{"formula": "Se4O12", "sg": "I-4, #82", "xc": "r²SCAN+D4", "volume per atom [Å3/atom]": 15.5, "observed": "Se4O12 (P-421c): volume = 15.32 Å³/atom (diffraction)"}
{"formula": "Mg2NCl", "sg": "P4/nmm", "xc": "DFT-HSE06", "calculated band gap [eV]": 2.05}
{"formula": "Fe2CaGe2", "sg": "C2/m, #12", "xc": "DFT-r2SCAN", "spontaneous magnetization [T]": 0.00, "magnitude of the spin polarization at the Fermi level [%]": 0.0, "energetic preference for ferromagnetism over the lowest-lying alternative ordering [meV per magnetic atom]": -28.8}
{"formula": "Cs2GdMn(CN)6", "sg": "Fm-3m", "xc": "DFT-r2SCAN", "magnetic moment [μB per atom]": 0.44}